DFT results

At the HSE06 level, the (10-11) surface of Mg3Ga (space group R-3m) (10.4 Å film) (remark: doubtful: the cells may differ in a second way, such as a distortion that only some of them made, so their differences needn't come from the stated change) shows a work function of 3.70 eV.
At the HISS level, monoclinic vanadium(IV) oxyfluoride (space group Cc, #9) shows a computed gap between filled and empty levels of 4.712 eV and a largest spin moment on one atom of 0.805 μB.
At the HSE06 level, a (100) slab of Au6HfPd2 (~12 Å thick, indexed on the ordered crystal's axes) shows a density of states within about 0.2 eV of the Fermi level of 0.365 states/eV per atom.
According to r2SCAN, a Zr substitutional on Ir in D019 Ir3Mo (5.56% Zr-doped) has a density of states within about 0.4 eV of the Fermi level of 0.667 states/eV per atom.
At the HSE06 level, monoclinic CdCl2OPb (space group P21/c, #14) shows a computed band gap of 4.45 eV.
At the LDA level, Sc8C2N3 (space group C2/m) shows a density of states within about 0.4 eV of the Fermi level of 0.591 states/eV per atom.
According to r2SCAN, a (10-11)-oriented hexagonal TaTi2 surface (space group P6/mmm, #191) (4.5 Å slab) (remark: doubtful: the cells may differ in a second way, such as a distortion that only some of them made, so their differences needn't come from the stated change) has a surface energy of 2.16 J/m2.
According to HSE12s, a (110)-oriented tetragonal Nb3Ru4Ta surface (space group P4/mmm, #123) (4.3 Å slab) (remark: doubtful: it includes the strain energy of another functional's geometry) has a surface energy of 2.59 J/m2.
According to r²SCAN+SOC, a (110)-oriented tetragonal Mo3W2 surface (space group I4/mmm, #139) (8.9 Å slab) has a surface energy of 3.25 J/m2.
According to HSE06, rhombohedral La2NiO6Ti (space group R-3, #148) (remark: not the ground state) has a largest spin moment on one atom of 1.734 μB. Measurements on La2NiO6Ti (P21/c) find an ordered moment of 2.05 μB (for Ni, 1.5 K, neutron powder diffraction).
According to BEEF-vdW, a (110)-oriented orthorhombic HfPV2 surface (space group Cmcm, #63) (12.6 Å slab) (remark: doubtful: it includes the strain energy of another functional's geometry) has a surface energy of 2.70 J/m2.
According to r2SCAN, the (010) surface of MgLa2Co2 (space group Immm) (5.7 Å film) has a surface energy of 0.81 J/m2.
According to r2SCAN, rhombohedral La3Mn2O14Sb3 (space group R-3m, #166) has a largest spin moment on one atom of 4.396 μB.
According to r2SCAN, a neutral missing Ga atom in rhombohedral GaIn3S3Se3 (space group R3, #146) (40-atom host supercell, chemical potentials taken from the elemental phases) has a formation energy of 4.03 eV.
At the optPBE-vdW level, a neutral missing As atom (site 2 of 3) in monoclinic As3Ga7Sb4 (space group Cm, #8) (42-atom simulation cell) shows a computed gap between filled and empty levels of 0.000 eV.
At the r2SCAN level, a Li substitutional on Al in H-phase AlNTi2 (1 of 8 replaced) shows a lattice constant a of 2.985 Å, a lattice constant c of 13.64 Å, a mean distance from the doped site to its 12 nearest neighbours of 2.921 Å and a change in volume per atom of 0.726 %.
According to PBEsol, a (10-10)-oriented hexagonal AgIn surface (space group P6/mmm, #191) (13.1 Å slab) has a surface energy of 0.59 J/m2.
According to rev-vdW-DF2, a Pt substitutional on Au (site 4 of 4) in trigonal Au4In3Sn3 (space group P3m1, #156) (8.33% Pt-doped) has a density of states within about 0.4 eV of the Fermi level of 0.362 states/eV per atom.
At the MACE-MPA-0 (machine-learned potential) level, FePt2Ni (space group C2/m) shows a shear modulus (Hill average) of 91.15 GPa, a Young's modulus (Hill average) of 239.9 GPa, an elastic constant C11 of 338.3 GPa, an elastic constant C12 of 186.9 GPa, an elastic constant C13 of 175.6 GPa and an elastic constant C33 of 241.2 GPa.
According to MACE-MPA-0 (machine-learned potential), rhombohedral Co4Ni2Pt (space group R3m, #160) has an elastic constant C44 of 86.57 GPa, a Poisson's ratio (Hill average) of 0.286, a longitudinal speed of sound in a polycrystal of 5.553 km/s, a transverse speed of sound in a polycrystal of 3.041 km/s and an elastic Debye temperature of 442.0 K.
According to TASK, a 2D form of monoclinic Ga2InSeTe2 (space group Cm, #8) (layer count 1) has an ionization energy of 5.28 eV.
According to PBEsol, tetragonal FePt4Zn (space group P4/mmm, #123) (remark: without LO-TO splitting) has a highest zone-center phonon frequency of 263 cm-1.
According to PBEsol+DMFT, a (110)-oriented cubic AlAuCuMn surface (space group F-43m, #216) (8.6 Å slab) has a largest lasting moment of a d shell in the paramagnet of 3.847 μB and a largest instantaneous moment of a d shell of 3.925 μB.
According to SCAN, TaCo2Ga (space group Fm-3m) has a net magnetic moment of 0.50 μB/atom.